DFT results

When TiZnAl₂ [I4/mmm] is calculated with AM05+SOC (remark: doubtful: it includes the strain energy of another functional's geometry), the formation enthalpy is -0.25 eV per atom. When TiZnAl2 (alloy, Pm-3m) is measured, the formation enthalpy is -140 kJ/mol (300 K, direct drop calorimetry).
We ran r2SCAN on BaPtZnGe₂ [I4̄m2] and found that its atomic volume is 21.5 Å³ per atom.
We ran MACE-MPA-0+D3(BJ) (machine-learned potential) on KNaAu₂S₂ [Amm2] and found that its atomic volume is 24.7 Å³ per atom.
When AgBiSF₂ [Cmcm] is calculated with PBEsol, the electron effective mass m* is 0.48 mₑ.
We ran vdW-DF3-opt1 on Li₂TlGaTe₄ [I4̄] and found that its calculated E_gap is 1.01 eV.
When CaIn2O4 [Fd-3m] (on the lattice of CaY2O4) is calculated with r2SCAN+D3(BJ), the lowest Γ-point phonon frequency excluding acoustic modes (imaginary reported as negative) is 97.97 cm⁻¹, the one-third of the trace of the high-frequency dielectric tensor is 3.841, the n_avg (long-wavelength limit, mean over directions) is 1.960 and the optical anisotropy Δn (ne − no) is 0.000.
When PbGeO₄ [I4̄m2] (in the unit cell of SnGeO₄) is calculated with HSE06, the calculated minimum direct band gap is 2.790 eV.
When Sc₄Cu₃ [R3̄m] is calculated with HSE06, the average DOS within approximately ±0.2 eV of the Fermi level is 0.668 states/eV per atom.
We ran rev-vdW-DF2 on HfAg₂ [P4/nmm] (2.5 GPa) and found that its calculated E_gap is 0.00 eV.
We ran HSE06 on Pd₃PtGe₄ [Pm] and found that its calculated E_gap is 0.00 eV.
When HfZrMoIr [P4mm] is calculated with MACE-MPA-0 (machine-learned potential), the formation enthalpy is -0.52 eV per atom.
We ran PBEsol on NaAlGeO₄ [I4̄] and found that its formation enthalpy is -2.25 eV per atom.